- AuZn4Zr (space group P6/mmm), +0.8% biaxial strain in the (11-20) plane: DFT-PBEsol (remark: without LO-TO splitting) highest phonon wavenumber at q = 0 (without LO–TO splitting) 227 cm⁻¹
- strontium pyroantimonate (Sr2Sb2O7) (space group Imma), -1.6% biaxial strain in the (001) plane: DFT-PBEsol (remark: without LO-TO splitting) highest phonon wavenumber at q = 0 (without LO–TO splitting) 779 cm⁻¹
- AgLiRh4 (space group Pmmm), +3.6% shear strain between [010] and [001]: DFT-r2SCAN (remark: without LO-TO splitting) highest phonon wavenumber at q = 0 (without LO–TO splitting) 529 cm⁻¹
- AgAu3Zn2 (space group P4/mmm): MACE-MPA-0 (machine-learned potential) (remark: without LO-TO splitting) highest phonon wavenumber at q = 0 (without LO–TO splitting) 151 cm⁻¹
- In4PAs2Sb (space group P-42m): DFT (LDA) (remark: without LO-TO splitting) highest phonon wavenumber at q = 0 (without LO–TO splitting) 294 cm⁻¹
- In2O7Ti2 (space group C2/m): DFT-PBEsol (remark: without LO-TO splitting) highest phonon wavenumber at q = 0 (without LO–TO splitting) 864 cm⁻¹
- CGe2Si4Sn (space group Cm), -3% biaxial strain in the (001) plane: GFN1-xTB (tight binding) (remark: without LO-TO splitting) highest phonon wavenumber at q = 0 (without LO–TO splitting) 658 cm⁻¹
- GaNi2Ta (space group Fm-3m): N12 (remark: without LO-TO splitting) highest phonon wavenumber at q = 0 (without LO–TO splitting) 190 cm⁻¹
- Au4In3GaO8 (space group P-3m1): PET-MAD-S 1.6 (machine-learned potential) (remark: without LO-TO splitting) highest phonon wavenumber at q = 0 (without LO–TO splitting) 676 cm⁻¹
- BaBr6Ca2 (space group P-31m): DFT-PBEsol (remark: without LO-TO splitting) highest phonon wavenumber at q = 0 (without LO–TO splitting) 210 cm⁻¹
- Mg3S2SeTe3Zn3 (space group Cm), +2% uniaxial strain along [010], other dimensions held: DFT-PBEsol (remark: without LO-TO splitting) highest phonon wavenumber at q = 0 (without LO–TO splitting) 318 cm⁻¹
- PdPtRhZr (space group Pmmm): PET-OMat-S (machine-learned potential) (remark: without LO-TO splitting) highest phonon wavenumber at q = 0 (without LO–TO splitting) 195 cm⁻¹
- lanthanum orthotantalate (LaTaO4) (space group I4_1/a), +1.2% biaxial strain in the (001) plane: PET-OMat-S (machine-learned potential) (remark: without LO-TO splitting) highest phonon wavenumber at q = 0 (without LO–TO splitting) 792 cm⁻¹; vs experiment: unstrained LaTaO4 (P21/c): highest zone-centre phonon = 832 cm⁻¹ (polycrystal, 97.5% dense, infrared reflectivity fit)
- Pt2RhTi3 (space group P4/mmm): DFT-PBEsol (remark: without LO-TO splitting) highest phonon wavenumber at q = 0 (without LO–TO splitting) 278 cm⁻¹
- AlAuTi (space group P-6m2): DFT-r2SCAN (remark: without LO-TO splitting) highest phonon wavenumber at q = 0 (without LO–TO splitting) 342 cm⁻¹
- BiLi2Na (space group R3m): DFT-PBEsol (remark: without LO-TO splitting) highest phonon wavenumber at q = 0 (without LO–TO splitting) 371 cm⁻¹
- ordered Ga0.4Al0.6P0.8As0.2 (space group Imm2): DFT-PBEsol (remark: without LO-TO splitting) highest phonon wavenumber at q = 0 (without LO–TO splitting) 457 cm⁻¹
- BiSb3SeTe5 (space group Cm): rVV10 (remark: without LO-TO splitting) highest phonon wavenumber at q = 0 (without LO–TO splitting) 157 cm⁻¹
- CdPbSeTe (space group P3m1), at 4.5 GPa: PET-OMat-S+D3(BJ) (machine-learned potential) (remark: without LO-TO splitting) highest phonon wavenumber at q = 0 (without LO–TO splitting) 187 cm⁻¹
- Cl4FrK3 (space group Cmmm): DFT-HSE06 (remark: without LO-TO splitting) highest phonon wavenumber at q = 0 (without LO–TO splitting) 157 cm⁻¹
- ordered In0.5Al0.5Te (space group I4/mcm): DFT-r2SCAN (remark: without LO-TO splitting) highest phonon wavenumber at q = 0 (without LO–TO splitting) 344 cm⁻¹
- AsFO (space group Pna2_1), +3% uniaxial strain along [001]: rVV10 (remark: doubtful: it relaxed to a cell whose proportions differ from the given one's by over 8%; without LO-TO splitting) highest phonon wavenumber at q = 0 (without LO–TO splitting) 728 cm⁻¹
- OPYZn (space group R-3m), +4.5% shear strain between [1-100] and [11-20]: DFT-PBEsol (remark: without LO-TO splitting) highest phonon wavenumber at q = 0 (without LO–TO splitting) 459 cm⁻¹
- Tl3VSe4 (space group I-43m), +1.5% biaxial strain in the (111) plane: DFT-PBEsol (remark: without LO-TO splitting) highest phonon wavenumber at q = 0 (without LO–TO splitting) 373 cm⁻¹; vs experiment: unstrained Tl3VSe4 (I-43m): highest zone-centre phonon = 365.9 cm⁻¹ (300 K, Raman)
- BaAl2Te2Se2 (space group Pnc2): MACE-MPA-0+D3(BJ) (machine-learned potential) (remark: without LO-TO splitting) highest phonon wavenumber at q = 0 (without LO–TO splitting) 382 cm⁻¹
- cubic boron monoarsenide, +5.4% shear strain between [110] and [001]: DFT-r2SCAN (remark: without LO-TO splitting) highest phonon wavenumber at q = 0 (without LO–TO splitting) 727 cm⁻¹; vs experiment: unstrained BAs (zinc blende, F-43m): highest zone-centre phonon = 697.7 cm⁻¹ (single crystal, Raman spectroscopy)
- AgCuMnSiTe4 (space group I-4): PET-OMat-S (machine-learned potential) (remark: without LO-TO splitting) highest phonon wavenumber at q = 0 (without LO–TO splitting) 321 cm⁻¹
- LaMn2Si2 (space group I4/mmm): CHGNet 0.3.0 (machine-learned potential) (remark: without LO-TO splitting) highest phonon wavenumber at q = 0 (without LO–TO splitting) 270 cm⁻¹
- CdK2O4Pb (space group P2/m): HISS+SOC (remark: without LO-TO splitting) highest phonon wavenumber at q = 0 (without LO–TO splitting) 533 cm⁻¹
- ZrTiAg (space group P4/nmm): DFT-PBEsol (remark: without LO-TO splitting) highest phonon wavenumber at q = 0 (without LO–TO splitting) 294 cm⁻¹
- Cs2F5MoO (space group I4mm), -3.6% biaxial strain in the (001) plane: DFT-PBEsol (remark: without LO-TO splitting) highest phonon wavenumber at q = 0 (without LO–TO splitting) 931 cm⁻¹
- AlMg (space group P4/mmm): AM05 (remark: without LO-TO splitting) highest phonon wavenumber at q = 0 (without LO–TO splitting) 288 cm⁻¹